{"compound": "B2 RuAl", "space_group": "Pm-3m", "method": "PBEsol", "a-axis lattice constant [Å]": 2.976, "density [g cm⁻³]": 8.066, "avg. NN distance rNN [Å]": 2.577, "experiment": "a = 2.992 Å (quoted from Fleischer et al.), density 7.87 g/cm³ (CsCl type (B2), theoretical density)"}
{"compound": "Sr2AlSbO6", "space_group": "#225", "method": "PBEsol", "electron effective mass [mₑ]": 0.28}
{"compound": "BiSb3Se6", "system": "sheet", "method": "HSE06@PBE", "computed band gap [eV]": 1.03}
{"compound": "magnesium sulfide", "space_group": "#186", "method": "PBE", "remark": "without LO-TO splitting", "highest phonon wavenumber at q = 0 (without LO–TO splitting) [cm-1]": 403, "experiment": "MgS (Fm-3m): highest zone-centre phonon 240 cm⁻¹ (infrared spectroscopy)"}
{"compound": "MoReSe4", "space_group": "P-6m2", "method": "rev-vdW-DF2", "E_form [eV/atom]": -0.38}
{"compound": "BaMnPbAs", "space_group": "#44", "method": "r2SCAN", "remark": "doubtful: it includes the strain energy of another functional's geometry", "E_form [eV/atom]": -0.62}
{"compound": "Al2PAs", "space_group": "P3m1", "method": "PBE", "computed min. direct gap [eV]": 2.166}
{"compound": "HfZr2Nb2O10", "space_group": "R-3m", "method": "MACE-MPA-0 (machine-learned potential)", "E_form [eV/atom]": -3.09}
{"compound": "Rb6Co2O5", "space_group": "#136", "method": "PBE+U", "net spin moment [μ_B/atom]": 0.00}
{"compound": "yttrium monotelluride", "space_group": "#194", "method": "LDA", "N(E) within ~0.2 eV of EF [states/eV per atom]": 0.715, "average vF [10⁵ m/s]": 4.117, "total-energy difference E − E_P-6m2 [meV/atom]": -37.64}
{"compound": "Ge2SbInS5", "space_group": "#156", "method": "rVV10", "E_form [eV/atom]": -0.46}
{"compound": "PbCaW2S6", "space_group": "#123", "method": "PBE", "remark": "doubtful", "N(E) within ~0.2 eV of EF [states/eV per atom]": 0.372}
{"compound": "Mg2ZnO3", "space_group": "#164", "system": "-1% [0001] uniaxial strain", "method": "PBEsol+D3(BJ)", "ε(0)": 12.9}
{"compound": "BaSrZrSnO6", "space_group": "#131", "method": "r2SCAN", "remark": "doubtful", "orientationally averaged effective hole mass (harmonic average) [mₑ]": 1.234}
{"compound": "Fe3Co4PtPd4", "space_group": "Pmm2", "system": "-2.25% biaxial strain in the (010) plane, other dimensions held", "method": "EAM (force field)", "E_strained − E_unstrained [meV/atom]": 16.32, "half-trace of the in-plane stress tensor (compression negative) [GPa]": -9.439}
{"compound": "InGaS3", "space_group": "#155", "method": "PBEsol", "computed min. direct gap [eV]": 0.606, "experiment": "InGaS3 (P61): band gap 2.73 eV (imaging spectroscopic ellipsometry)"}
{"compound": "NiAgCu4Al2", "space_group": "R3m", "system": "-0.8% uniaxial strain along [11-20]", "method": "PBEsol", "average volume per atom [Å3/atom]": 12.5}
{"compound": "CoIr2", "space_group": "#164", "method": "PBEsol", "average volume per atom [Å3/atom]": 13.0}
{"compound": "Pt3Hg3Ga2", "space_group": "#6", "method": "PBEsol", "N(E) within ~0.2 eV of EF [states/eV per atom]": 0.373}
{"compound": "NiAl7", "space_group": "#65", "method": "PBE+rVV10L", "N(E) within ~0.2 eV of EF [states/eV per atom]": 0.388}
{"compound": "beta-gallium selenide", "system": "biaxial ε∥ = +2.4%, (0001) plane", "method": "r2SCAN", "electron effective mass [mₑ]": 0.11, "experiment": "unstrained GaSe (hexagonal, P63/mmc): electron mass 0.5 m_e (in the basal plane)"}
{"compound": "TaNb4N5", "space_group": "#12", "system": "pressurized to 15 GPa", "method": "PBEsol", "average volume per atom [Å3/atom]": 10.1}
{"compound": "BaCoNiAs2", "space_group": "#119", "method": "MACE-MPA-0 (machine-learned potential)", "E_form [eV/atom]": -0.62}
{"compound": "half-Heusler LuNiBi", "method": "SevenNet-l3i5 (machine-learned potential)", "average volume per atom [Å3/atom]": 21.9}
{"compound": "Cd3ZnTe4", "space_group": "#156", "method": "Stillinger-Weber (force field)", "G_VRH [GPa]": 20.03, "VRH Young's modulus [GPa]": 52.43, "C11 [GPa]": 77.25, "C12 [GPa]": 33.91, "C13 [GPa]": 29.01, "C33 [GPa]": 73.61}
{"compound": "CdI2-type tin diselenide", "system": "biaxial ε∥ = -1.2%, (0001) plane", "method": "PET-OMAD-S+D3(BJ) (machine-learned potential)", "E_strained − E_unstrained [meV/atom]": 1.879, "half-trace of the in-plane stress tensor (compression negative) [GPa]": -1.082}
{"compound": "magnesium iodide", "system": "two-dimensional structure", "method": "HSE06@PBE", "computed min. direct gap [eV]": 5.023}
{"compound": "ZrVN2", "space_group": "P4/mmm", "method": "r2SCAN", "N(E) within ~0.2 eV of EF [states/eV per atom]": 0.422, "average vF [10⁵ m/s]": 3.941, "spin polarisation near the Fermi level [%]": 54.17, "highest spin moment of any atom [μ_B]": 1.908}
{"compound": "VTaSe4", "space_group": "#187", "system": "without spin polarization", "method": "PBE", "remark": "doubtful", "N(E) within ~0.4 eV of EF [states/eV per atom]": 0.728}
{"compound": "YGa2", "space_group": "P6/mmm", "system": "+3% uniaxial strain along [0001]", "method": "r2SCAN", "average volume per atom [Å3/atom]": 21.3, "experiment": "unstrained YGa2 (P6/mmm): volume 21.05 Å³/atom (diffraction)"}
{"compound": "Pt2SeTe3", "space_group": "P-1", "method": "PBEsol", "average volume per atom [Å3/atom]": 23.2}
{"compound": "HfTa", "space_group": "#123", "method": "PBE", "lowest zone-center optical phonon frequency (negative if imaginary) [cm-1]": 73.77}